First-principles data

[r²SCAN] rhombohedral Re3PtS4Te4 (space group R3m, #160): a = 6.996 Å, lattice parameter c = 19.88 Å, theoretical density = 8.234 g cm⁻³, mean distance to the closest neighbouring atom = 2.480 Å
[PBEsol] YCo5 (space group P6/mmm), +1% uniaxial strain along [11-20]: a = 4.835 Å, lattice parameter c = 3.888 Å, theoretical density = 8.036 g cm⁻³, mean distance to the closest neighbouring atom = 2.458 Å, minimum first-shell distance around Co = 2.383 Å, maximum first-shell bond length around cobalt = 2.443 Å; vs expt.: unstrained YCo5 (CaCu5-type hexagonal, P6/mmm): a = 4.945, c = 3.968 Å (powder, 290 K, neutron diffraction); unstrained YCo5 (P6/mmm): density 7.6 g/cm³ (X-ray density)
[HSE06] triclinic NaSO4 (space group P-1, #2): a = 4.862 Å, length of lattice vector b = 5.681 Å, lattice parameter c = 6.061 Å, theoretical density = 2.523 g cm⁻³, mean distance to the closest neighbouring atom = 1.590 Å; vs expt.: a = 4.78, b = 5.575, c = 6.091 Å (single crystal, 150 K, single-crystal X-ray diffraction, on the paper's own axes), density 2.4 g/cm³ (298 K)
[HSE06] K5LiSbAs (space group R3m): a = 5.870 Å, lattice parameter c = 28.50 Å, theoretical density = 2.338 g cm⁻³, mean distance to the closest neighbouring atom = 3.148 Å
[r²SCAN] orthorhombic VWB4 (space group Pmmm, #47), -1% [100] uniaxial strain: a = 2.998 Å, length of lattice vector b = 3.135 Å, lattice parameter c = 5.256 Å, theoretical density = 9.346 g cm⁻³, mean distance to the closest neighbouring atom = 1.927 Å, minimum first-shell distance around W = 2.349 Å
[HSE06] corundum-type Mg4Ta2O9: a = 5.153 Å, lattice parameter c = 14.03 Å, theoretical density = 6.209 g cm⁻³, mean distance to the closest neighbouring atom = 1.964 Å, minimum first-shell distance around O = 1.898 Å, maximum first-shell bond length around oxygen = 2.192 Å; vs expt.: a = 5.17, c = 14.143 Å (Nb2Mn4O9 type)
[r²SCAN] trigonal TaNbCo4 (space group P-3m1, #164): a = 4.783 Å, lattice parameter c = 7.859 Å, theoretical density = 10.87 g cm⁻³, mean distance to the closest neighbouring atom = 2.506 Å
[r²SCAN] rhombohedral In5Ga3As5Sb3 (space group R3m, #160): a = 4.325 Å, lattice parameter c = 85.37 Å, theoretical density = 5.486 g cm⁻³, mean distance to the closest neighbouring atom = 2.611 Å
[PBEsol] monoclinic Rb3NaAg2Bi2 (space group Pm, #6): a = 6.579 Å, length of lattice vector b = 6.253 Å, lattice parameter c = 7.140 Å, theoretical density = 5.319 g cm⁻³, mean distance to the closest neighbouring atom = 3.188 Å, lattice angle β of the conventional cell = 103.9 °
[r²SCAN] monoclinic Zr4RuSi4 (space group C2/m, #12): a = 9.875 Å, length of lattice vector b = 3.810 Å, lattice parameter c = 8.696 Å, theoretical density = 6.220 g cm⁻³, mean distance to the closest neighbouring atom = 2.558 Å, lattice angle β of the conventional cell = 109.3 °
[r²SCAN] V3PtB4 (space group Pmmm), +3% biaxial strain in the (001) plane: a = 3.065 Å, length of lattice vector b = 3.202 Å, lattice parameter c = 7.956 Å, theoretical density = 8.319 g cm⁻³, mean distance to the closest neighbouring atom = 1.999 Å, minimum first-shell distance around Pt = 2.222 Å
[HSE06] In4Ga3P3As4 (space group R3m), at 4.5 GPa: a = 4.042 Å, lattice parameter c = 69.68 Å, theoretical density = 5.363 g cm⁻³, mean distance to the closest neighbouring atom = 2.437 Å, minimum first-shell distance around As = 2.404 Å, maximum first-shell bond length around arsenic = 2.591 Å